Simulation summary

InP ([110] axis strained uniaxially by -2.4%) was studied in PBE+D3, where its computed Eg equals 0.6 eV. When unstrained InP (zinc blende, F-43m) is measured, the band gap is 1.34 eV (300 K). wurtzite ZnS (space group #186) (biaxial ε∥ = +0.75%, (0001) plane) was studied in DFT (PBE), where its computed Eg equals 2.1 eV. In experiments on unstrained ZnS (2H, P63mc), the band gap is 3.91 eV (2 K, gap at Gamma). antifluorite Rb2Se (space group Fm-3m) (+1.5% biaxial strain in the (001) plane, other dimensions held) was studied in DFT (PBEsol), where its computed Eg equals 1.8 eV. Within AM05, wolframite-type ScTaO₄ is found to have a computed Eg of 4.0 eV. PdAsSe (space group P213) was studied in DFT (PBEsol), where its computed Eg equals 0.0 eV. ScAl₂N₃ (space group #156) ([0001] axis strained uniaxially by +2%) was studied in PBE0, where its computed Eg equals 4.9 eV. rutile-type SiO₂ was studied in PBEsol0, where its computed Eg equals 8.4 eV. As measured, it has an optical gap of 8.75 eV (single crystal, 290 K, optical absorption threshold). Within DFT (PBEsol), LuNi₂ Laves phase (space group #227) is found to have a computed Eg of 0.0 eV. BaHgO₂ (space group #166) (biaxial ε∥ = -0.5%, (0001) plane) was studied in GW (G0W0 from PBE), where its computed Eg equals 4.2 eV. SrMg₂N₂ (space group #164) was studied in B3LYP, where its computed Eg equals 3.5 eV. LaTe (space group #225) (same cell size and shape as InTe) was studied in DFT (PBEsol), where its computed Eg equals 0.0 eV. When unstrained LaTe (NaCl type, Fm-3m) is measured, the band gap is 0 eV (a metal, no gap). alpha-alane (AlH₃) (4.5 GPa) was studied in DFT (PBE), where its computed Eg equals 2.6 eV. Measurements on AlH3 (R-3c) at ambient pressure find an optical gap of 3.72 eV (powder, UV-vis diffuse reflectance absorption edge). GaB₂N₂P (space group #156) was studied in DFT (PBEsol), where its computed Eg equals 0.6 eV. BN (space group #42) (ε_biax = +3% in the (010) plane, all other strains zero) was studied in rev-vdW-DF2, where its computed Eg equals 3.2 eV. In experiments on unstrained BN (phase not stated), the band gap is 6.0 eV (indirect). RuAl (space group #194) (same cell size and shape as AgAl) was studied in rev-vdW-DF2, where its computed Eg equals 0.0 eV. Measurements on unstrained RuAl (Pm-3m) find a band gap of 0 eV (metallic, no gap). Within DFT-LDA, TaHf₂C₃ (space group #164) (same cell size and shape as TaNb₂C₃) is found to have a computed Eg of 0.0 eV.